Simulation summary

Se<sub>2</sub>SnTe<sub>2</sub>Zn<sub>2</sub> [P2], under 6 GPa by r2SCAN -> cell length a 5.678 angstrom, length of lattice vector b 5.570 angstrom, lattice parameter c 5.685 angstrom, calculated density 6.121 g/cm^3, mean nearest-neighbour (NN) spacing 2.478 angstrom, min. Se–1NN distance 2.419 angstrom
As<sub>2</sub>GaIn<sub>3</sub>N<sub>2</sub> [Cm], (010) biaxial strain, ε = +0.5% by r2SCAN -> cell length a 12.44 angstrom, length of lattice vector b 3.838 angstrom, lattice parameter c 6.777 angstrom, calculated density 6.153 g/cm^3, mean nearest-neighbour (NN) spacing 2.205 angstrom, min. N–1NN distance 1.996 angstrom
LuNi4Sn [F-43m] by r2SCAN -> cell length a 6.927 angstrom, calculated density 10.56 g/cm^3, mean nearest-neighbour (NN) spacing 2.585 angstrom [experiment: a = 6.981 Å (diffraction)]
PdTe<sub>5</sub> [P2/m] by r2SCAN -> cell length a 5.199 angstrom, length of lattice vector b 4.159 angstrom, lattice parameter c 8.208 angstrom, calculated density 6.964 g/cm^3, mean nearest-neighbour (NN) spacing 2.787 angstrom, lattice angle β of the conventional cell 90.00 °
AuGaTe2 [I-42d] by r2SCAN -> cell length a 6.260 angstrom, lattice parameter c 12.28 angstrom, calculated density 7.206 g/cm^3, mean nearest-neighbour (NN) spacing 2.675 angstrom
Cd<sub>6</sub>O<sub>8</sub>Sn [Fm-3m] by r2SCAN -> cell length a 9.370 angstrom, calculated density 7.439 g/cm^3, mean nearest-neighbour (NN) spacing 2.222 angstrom
Ca5Se4Te [I4/m] by r2SCAN -> cell length a 9.525 angstrom, lattice parameter c 6.043 angstrom, calculated density 3.901 g/cm^3, mean nearest-neighbour (NN) spacing 2.943 angstrom, min. Te–1NN distance 3.022 angstrom, largest Te–ligand distance in the first coordination shell 3.120 angstrom
Rh3Sn [P63/mmc] by r2SCAN -> cell length a 5.593 angstrom, lattice parameter c 4.464 angstrom, calculated density 11.74 g/cm^3, mean nearest-neighbour (NN) spacing 2.744 angstrom, shortest distance between rhodium and a neighbouring atom 2.733 angstrom
C<sub>4</sub>GeMoW<sub>2</sub> [P3m1], (11-20) biaxial strain, ε = -0.5% by r2SCAN -> cell length a 3.167 angstrom, lattice parameter c 11.47 angstrom, calculated density 9.685 g/cm^3, mean nearest-neighbour (NN) spacing 1.986 angstrom, min. C–1NN distance 1.941 angstrom, largest C–ligand distance in the first coordination shell 2.088 angstrom
Ta<sub>2</sub>Zr [C2/m] by PBEsol -> cell length a 4.723 angstrom, length of lattice vector b 4.723 angstrom, lattice parameter c 5.667 angstrom, calculated density 13.10 g/cm^3, mean nearest-neighbour (NN) spacing 2.843 angstrom, mean nearest-neighbour (NN) distance of zirconium for a coordination number of 8 3.004 angstrom
MgSe<sub>3</sub>TeZn<sub>3</sub> [Amm2] by r2SCAN -> cell length a 4.137 angstrom, length of lattice vector b 8.283 angstrom, lattice parameter c 11.71 angstrom, calculated density 4.843 g/cm^3, mean nearest-neighbour (NN) spacing 2.487 angstrom, mean nearest-neighbour (NN) distance of selenium for a coordination number of 4 2.507 angstrom
CrB-type CaSi [Cmcm], -3% uniaxial strain along [100] by r2SCAN -> cell length a 4.409 angstrom, length of lattice vector b 10.78 angstrom, lattice parameter c 3.926 angstrom, calculated density 2.427 g/cm^3, mean nearest-neighbour (NN) spacing 2.748 angstrom, min. Si–1NN distance 2.446 angstrom [experiment: CaSi (Cmcm): a = 4.59, b = 10.795, c = 3.91 Å (diffraction, on the paper's own axes); unstrained CaSi (orthorhombic, Cmcm): density 2.32 g/cm³]
Ga<sub>2</sub>Na<sub>2</sub>OSe<sub>3</sub> [C2], +0.5% [010] uniaxial strain by r2SCAN -> cell length a 10.40 angstrom, length of lattice vector b 6.417 angstrom, lattice parameter c 6.155 angstrom, calculated density 4.079 g/cm^3, mean nearest-neighbour (NN) spacing 2.200 angstrom, min. Se–1NN distance 2.395 angstrom
AgCu<sub>8</sub> [I4/mmm], (001) biaxial strain, ε = +0.8% by r2SCAN -> cell length a 2.666 angstrom, lattice parameter c 30.84 angstrom, calculated density 9.341 g/cm^3, mean nearest-neighbour (NN) spacing 2.515 angstrom, min. Ag–1NN distance 2.666 angstrom, largest Ag–ligand distance in the first coordination shell 2.734 angstrom
CaPbS2 [R-3m] by r2SCAN -> cell length a 4.117 angstrom, lattice parameter c 20.46 angstrom, calculated density 5.165 g/cm^3, mean nearest-neighbour (NN) spacing 2.894 angstrom, mean nearest-neighbour (NN) distance of calcium for a coordination number of 6 2.862 angstrom
defect chalcopyrite cadmium indium telluride [I-4] by r2SCAN -> cell length a 6.362 angstrom, lattice parameter c 12.58 angstrom, calculated density 5.562 g/cm^3, mean nearest-neighbour (NN) spacing 2.821 angstrom, min. In–1NN distance 2.815 angstrom, largest In–ligand distance in the first coordination shell 2.822 angstrom [experiment: a = 6.205, c = 12.401 Å (X-ray diffraction), density 5.9 g/cm³ (defect chalcopyrite)]
K<sub>2</sub>Se<sub>4</sub>TlV [I-42m], -2% [001] uniaxial strain by HSE06 -> cell length a 8.039 angstrom, lattice parameter c 7.641 angstrom, calculated density 4.368 g/cm^3, mean nearest-neighbour (NN) spacing 2.631 angstrom, min. K–1NN distance 3.310 angstrom, largest K–ligand distance in the first coordination shell 3.310 angstrom
F<sub>8</sub>Ge<sub>2</sub>Ti [C2/m] by r2SCAN+rVV10 -> cell length a 9.154 angstrom, length of lattice vector b 7.033 angstrom, calculated density 3.671 g/cm^3, mean nearest-neighbour (NN) spacing 1.864 angstrom, lattice angle β of the conventional cell 105.1 °
Mo<sub>7</sub>V [P4/mmm] by r2SCAN -> cell length a 4.423 angstrom, lattice parameter c 6.269 angstrom, calculated density 9.783 g/cm^3, mean nearest-neighbour (NN) spacing 2.707 angstrom
K<sub>2</sub>LiP [R3m] by r2SCAN -> cell length a 4.760 angstrom, calculated density 1.721 g/cm^3, mean nearest-neighbour (NN) spacing 2.999 angstrom
orthorhombic ordered ZrS0.5Se0.5Te [Imm2, No. 44] by PBEsol -> cell length a 3.656 angstrom, length of lattice vector b 12.09 angstrom, lattice parameter c 7.585 angstrom, calculated density 5.433 g/cm^3, mean nearest-neighbour (NN) spacing 2.657 angstrom
AgSeO3 [P-1] by rVV10 -> cell length a 3.817 angstrom, length of lattice vector b 5.925 angstrom, lattice parameter c 7.819 angstrom, calculated density 4.709 g/cm^3, mean nearest-neighbour (NN) spacing 1.837 angstrom
InS<sub>2</sub>Sc [R3m], (0001) biaxial strain, ε = -3.6% by HSE06 -> cell length a 3.599 angstrom, lattice parameter c 22.97 angstrom, calculated density 4.329 g/cm^3, mean nearest-neighbour (NN) spacing 2.693 angstrom, min. S–1NN distance 2.556 angstrom, largest S–ligand distance in the first coordination shell 2.556 angstrom
AuCuIn<sub>2</sub>O<sub>4</sub> [P-6m2], under 4 GPa by r2SCAN -> cell length a 3.271 angstrom, lattice parameter c 11.93 angstrom, calculated density 8.328 g/cm^3, mean nearest-neighbour (NN) spacing 1.986 angstrom
Hg<sub>2</sub>MgTe<sub>6</sub>Zn<sub>3</sub> [P3m1], -2.4% [0001] uniaxial strain by HSE06 -> cell length a 4.501 angstrom, lattice parameter c 21.56 angstrom, calculated density 6.088 g/cm^3, mean nearest-neighbour (NN) spacing 2.699 angstrom, min. Hg–1NN distance 2.789 angstrom, largest Hg–ligand distance in the first coordination shell 2.801 angstrom
Zr2Ni2Sn [Cmmm] by r2SCAN -> cell length a 4.021 angstrom, length of lattice vector b 13.14 angstrom, lattice parameter c 3.321 angstrom, calculated density 7.920 g/cm^3, mean nearest-neighbour (NN) spacing 2.576 angstrom
KLi2VO4 [I-42m], at 2.5 GPa by r2SCAN -> cell length a 5.255 angstrom, lattice parameter c 6.924 angstrom, calculated density 2.917 g/cm^3, mean nearest-neighbour (NN) spacing 1.901 angstrom, ⟨d⟩ from the Li site to its 4 NNs 2.048 angstrom
Cs<sub>3</sub>MoNaO<sub>8</sub>W [P3m1], (0001) biaxial strain, ε = +0.5% by r2SCAN -> cell length a 6.381 angstrom, lattice parameter c 8.236 angstrom, calculated density 4.742 g/cm^3, mean nearest-neighbour (NN) spacing 2.094 angstrom, min. Mo–1NN distance 1.754 angstrom, largest Mo–ligand distance in the first coordination shell 1.779 angstrom
BaZrF6 [Cmme], +3% biaxial strain in the (001) plane by HSE06 -> cell length a 7.900 angstrom, length of lattice vector b 11.72 angstrom, lattice parameter c 5.371 angstrom, calculated density 4.574 g/cm^3, mean nearest-neighbour (NN) spacing 2.166 angstrom, min. Zr–1NN distance 2.023 angstrom [experiment: BaZrF6 (Cmme): a = 7.681, b = 11.357, c = 5.511 Å (293 K, X-ray diffraction, on the paper's own axes)]
BeO<sub>2</sub>Zn [I-42d] by r2SCAN -> cell length a 4.264 angstrom, lattice parameter c 7.932 angstrom, calculated density 4.901 g/cm^3, mean nearest-neighbour (NN) spacing 1.739 angstrom, min. Be–1NN distance 1.661 angstrom, largest Be–ligand distance in the first coordination shell 1.661 angstrom
ordered Cd<sub>0.625</sub>Hg<sub>0.375</sub>S [P3m1] by HSE06 -> cell length a 4.178 angstrom, lattice parameter c 27.18 angstrom, calculated density 5.740 g/cm^3, mean nearest-neighbour (NN) spacing 2.553 angstrom, min. Cd–1NN distance 2.548 angstrom, largest Cd–ligand distance in the first coordination shell 2.560 angstrom
Sn2Ge3 [Imma] by r2SCAN -> cell length a 4.262 angstrom, length of lattice vector b 4.276 angstrom, lattice parameter c 30.33 angstrom, calculated density 5.471 g/cm^3, mean nearest-neighbour (NN) spacing 2.572 angstrom